Within G0W0 from r2SCAN, Tm₃ScS₆ (space group C2/m) (remark: 4f levels left out) is found to have a lowest direct r2SCAN+G0W0 bandgap of 3.46 eV and a minimum direct gap minus fundamental gap from G0W0 on top of r2SCAN of 0.44 eV. KH₂PO₄ (space group Fdd2) was studied in G0W0 from r2SCAN, where its lowest direct r2SCAN+G0W0 bandgap equals 9.30 eV and its minimum direct gap minus fundamental gap from G0W0 on top of r2SCAN equals 0.00 eV. When KH2PO4 (I-42d) is measured, the band gap is 7.0 eV (298 K). Within G0W0 from r2SCAN, AlPO₄ (space group P2₁) is found to have a lowest direct r2SCAN+G0W0 bandgap of 9.58 eV and a minimum direct gap minus fundamental gap from G0W0 on top of r2SCAN of 0.00 eV. KCO₃ (space group P2₁2₁2) was studied in G0W0 from r2SCAN, where its lowest direct r2SCAN+G0W0 bandgap equals 8.96 eV and its minimum direct gap minus fundamental gap from G0W0 on top of r2SCAN equals 0.03 eV. Within G0W0 from r2SCAN, K₈Sr₂W₄ReO₂₀(AsO₄) (space group P1) (start: r²SCAN) is found to have a lowest direct r2SCAN+G0W0 bandgap of 5.81 eV and a minimum direct gap minus fundamental gap from G0W0 on top of r2SCAN of 0.02 eV. Within G0W0 from r2SCAN, LiLu(NO₃)₄ (space group I4̄) (start: r²SCAN) is found to have a lowest direct r2SCAN+G0W0 bandgap of 9.06 eV and a minimum direct gap minus fundamental gap from G0W0 on top of r2SCAN of 0.02 eV. Within G0W0 from r2SCAN, Ag₃In(PO₄)₂ (space group C2/m) is found to have a lowest direct r2SCAN+G0W0 bandgap of 3.89 eV and a minimum direct gap minus fundamental gap from G0W0 on top of r2SCAN of 0.33 eV. B₂O₃ (space group R3̄c) was studied in G0W0 from r2SCAN, where its lowest direct r2SCAN+G0W0 bandgap equals 8.86 eV and its minimum direct gap minus fundamental gap from G0W0 on top of r2SCAN equals 0.18 eV. Within G0W0 from r2SCAN, Mg₃Al₃N₅ (space group P2/m) is found to have a lowest direct r2SCAN+G0W0 bandgap of 3.99 eV and a minimum direct gap minus fundamental gap from G0W0 on top of r2SCAN of 0.00 eV. Na₂₁CaZr₁₂O₃₅(NO₂) (space group Cm) was studied in G0W0 from r2SCAN, where its lowest direct r2SCAN+G0W0 bandgap equals 5.54 eV and its minimum direct gap minus fundamental gap from G0W0 on top of r2SCAN equals 0.02 eV. Within G0W0 from r2SCAN, Al4B6O15 (space group R3) is found to have a lowest direct r2SCAN+G0W0 bandgap of 9.58 eV and a minimum direct gap minus fundamental gap from G0W0 on top of r2SCAN of 0.23 eV. Within G0W0 from r2SCAN, hieratite (K₂SiF₆) is found to have a lowest direct r2SCAN+G0W0 bandgap of 12.97 eV and a minimum direct gap minus fundamental gap from G0W0 on top of r2SCAN of 0.00 eV. In the lab, K2SiF6 (Fm-3m) shows an optical gap of 9.6 eV (powder, 7.3 K, exciton peak in synchrotron VUV luminescence excitation spectrum). CuGe₁₂Si₁₆P₃ (space group P1) was studied in G0W0 from r2SCAN, where its lowest direct r2SCAN+G0W0 bandgap equals 0.77 eV and its minimum direct gap minus fundamental gap from G0W0 on top of r2SCAN equals 0.16 eV. ordered Rb₃AsTe₀.₅Se₁.₅S₂ (space group Cm) was studied in G0W0 from r2SCAN, where its lowest direct r2SCAN+G0W0 bandgap equals 3.46 eV and its minimum direct gap minus fundamental gap from G0W0 on top of r2SCAN equals 0.00 eV. Ag3Sn2Ge3P6 (space group I-43m) was studied in G0W0 from r2SCAN, where its lowest direct r2SCAN+G0W0 bandgap equals 0.60 eV and its minimum direct gap minus fundamental gap from G0W0 on top of r2SCAN equals 0.02 eV. ReSi₁₈N₃₀H₁₁ (space group P1) was studied in G0W0 from r2SCAN, where its lowest direct r2SCAN+G0W0 bandgap equals 4.87 eV and its minimum direct gap minus fundamental gap from G0W0 on top of r2SCAN equals 0.00 eV. bixbyite-type Tm₂S₃ (start: r²SCAN) was studied in G0W0 from r2SCAN (remark: 4f levels left out), where its lowest direct r2SCAN+G0W0 bandgap equals 3.87 eV and its minimum direct gap minus fundamental gap from G0W0 on top of r2SCAN equals 0.00 eV. TiGeF6 (space group R3) was studied in G0W0 from r2SCAN, where its lowest direct r2SCAN+G0W0 bandgap equals 7.48 eV and its minimum direct gap minus fundamental gap from G0W0 on top of r2SCAN equals 0.08 eV. ordered Rb₀.₅Na₀.₅NO₃ (space group Pc) (start: r²SCAN) was studied in G0W0 from r2SCAN, where its lowest direct r2SCAN+G0W0 bandgap equals 7.91 eV and its minimum direct gap minus fundamental gap from G0W0 on top of r2SCAN equals 0.03 eV. Within G0W0 from r2SCAN, CsBaSi₂NH₆F₂₂ (space group P1) is found to have a lowest direct r2SCAN+G0W0 bandgap of 10.75 eV and a minimum direct gap minus fundamental gap from G0W0 on top of r2SCAN of 0.02 eV. Within G0W0 from r2SCAN, K3Ti3N5 (space group Cmc21) (start: r²SCAN) is found to have a lowest direct r2SCAN+G0W0 bandgap of 3.29 eV and a minimum direct gap minus fundamental gap from G0W0 on top of r2SCAN of 0.10 eV. P₂O₅ (space group Fdd2) was studied in G0W0 from r2SCAN, where its lowest direct r2SCAN+G0W0 bandgap equals 9.82 eV and its minimum direct gap minus fundamental gap from G0W0 on top of r2SCAN equals 0.00 eV. Within G0W0 from r2SCAN, Li3GaP2 (space group Cmce) (start: r²SCAN) is found to have a lowest direct r2SCAN+G0W0 bandgap of 2.35 eV and a minimum direct gap minus fundamental gap from G0W0 on top of r2SCAN of 0.00 eV. As measured, it has a band gap of 2.18 eV (powder, UV-Vis reflectance). Within G0W0 from r2SCAN, La2HfO5 (space group C2/c) (start: r²SCAN) is found to have a lowest direct r2SCAN+G0W0 bandgap of 5.97 eV and a minimum direct gap minus fundamental gap from G0W0 on top of r2SCAN of 0.24 eV.